1. Al2B3N5 in Imm2, +1% isotropic strain within the (001) plane: r2SCAN d_max from Al to its first coordination shell 1.875 Å, strain perpendicular to the (001) plane -0.679 %
2. Cd3Pt6CoNi2 in C2/m: MACE-MPA-0 (machine-learned potential) compression modulus 165 GPa
3. Sc6As2PSe3 in C2/m, +1.2% uniaxial strain along [100]: r2SCAN d_max from P to its first coordination shell 2.711 Å, mean strain normal to the load axis -0.269 %
4. CaZn5As4 in P-3m1: r2SCAN formation energy -0.4 eV per atom
5. Cd2Be2STe3 in P3m1: HSE06 theoretical density 5.184 g/cm^3, mean NN distance 2.519 Å, length of lattice vector a 4.149 Å, unit-cell edge length c 14.13 Å, avg. NN distance at the Be site (4 neighbors) 2.470 Å
6. XA-type Fe2CoSi, -0.75% isotropic strain within the (001) plane: PBEsol net spin moment 1.2 Bohr magnetons per atom [measured: unstrained Fe2CoSi (F-43m): saturation moment per atom = 1.3 μB (polycrystal, 1.8 K, SQUID magnetometry)]
7. TiMo2Si2C5 in R3m: PBEsol frequency of the lowest Γ-point optical mode (negative values denote imaginary frequencies) 51.49 cm^-1
8. A-type Y2O3 in P-3m1, +2.25% uniaxial strain along [1-100], other dimensions held: HSE06+BSE refractive index at 589 nm including excitonic effects 2.173 [measured: unstrained Y2O3 (Ia-3): refractive index = 1.92 (average index)]
9. Cs3YNb2O8 in P-3m1: r2SCAN (remark: doubtful) directionally averaged hole effective mass (harmonic mean) 3.349 m0
10. Sn2GeSiO8 in C2/m: AM05 theoretical minimum direct energy gap 1.392 eV
11. GaSn3C3N in Pm: r2SCAN mean atomic volume 15 Å3/atom
12. RhNiSi2 in P4mm: rMS-RPBEl (remark: doubtful: it includes the strain energy of another functional's geometry) formation energy -0.6 eV per atom
13. BaYAgSSe2 in Cmcm: HSE06 theoretical minimum direct energy gap 2.660 eV
14. SnCl2 in C2/m: r2SCAN+rVV10 frequency of the lowest Γ-point optical mode (negative values denote imaginary frequencies) -33.78 cm^-1
15. Ba2Pd3P in Pmm2: PET-OMat-S (machine-learned potential) frequency of the lowest Γ-point optical mode (negative values denote imaginary frequencies) 53.41 cm^-1
16. SrPt2ZnIn in I-4m2: HSE06 theoretical electronic band gap 0.0 eV
17. LaCuZnAl2 in I-4m2: SOGGA mean atomic volume 19 Å3/atom
18. Li2AcBSeS3 in Cm: r2SCAN directionally averaged hole effective mass (harmonic mean) 0.747 m0, maximum phonon frequency at Γ (simulation cell) 625.1 cm^-1, ΔH_mix relative to Li2AcBS4 (I-42m) and Li2AcBSe4 (I-42m) 3.175 meV/atom
19. Ba2SnGeO6 in P21: HSE06 directionally averaged hole effective mass (harmonic mean) 3.644 m0, ΔH_mix relative to BaGeO3 (P212121) and BaSnO3 (P212121) 19.04 meV/atom
20. C in Fd-3m, +3% [110]/[001] shear strain: HSE06 theoretical electronic band gap 5.3 eV [measured: unstrained C (diamond, Fd-3m): band gap = 5.47 eV]
21. Zn2HgSe2Te in Cm: r2SCAN mean atomic volume 27 Å3/atom
22. Zn6MgS6Se in R3m: PBEsol directionally averaged hole effective mass (harmonic mean) 0.401 m0
23. Au3NbTe4 in P-43m: r2SCAN length of lattice vector a 6.279 Å, theoretical density 8.010 g/cm^3, mean NN distance 2.719 Å, minimum first-shell distance around Nb 2.720 Å, d_max from Nb to its first coordination shell 2.720 Å
24. NbNiSn in F-43m, at 1.5 GPa: r2SCAN length of lattice vector a 5.955 Å, theoretical density 8.504 g/cm^3, mean NN distance 2.578 Å, minimum first-shell distance around Sn 2.578 Å, d_max from Sn to its first coordination shell 2.578 Å, ΔV/V -0.946 %
25. MgCaRh2Ge2 in P4mm: r2SCAN mean atomic volume 19 Å3/atom
26. NaAgHgGeSSe3 in P1: HSE06 theoretical electronic band gap 1.2 eV
27. ordered ZnSe0.8Te0.2 in Imm2: PBEsol formation energy -0.6 eV per atom
28. CdZn3SnO6 in R3m: vdW-DF2 mean atomic volume 14 Å3/atom
29. MnRh2Al3 in P4/mmm, +2% isotropic strain within the (110) plane: TPSS net spin moment 0.4 Bohr magnetons per atom
30. HfTiN2Br2 in P2/m: r2SCAN0+SOC (remark: doubtful: it includes the strain energy of another functional's geometry) ΔH_mix relative to TiNBr (R-3m) and HfNBr (R-3m) 15.62 meV/atom
31. Ca3GaAsO3 in P6_3/mmc: r2SCAN formation energy -2.1 eV per atom
32. BiY3Se6 in Pm: r2SCAN+D3(BJ) mean atomic volume 29 Å3/atom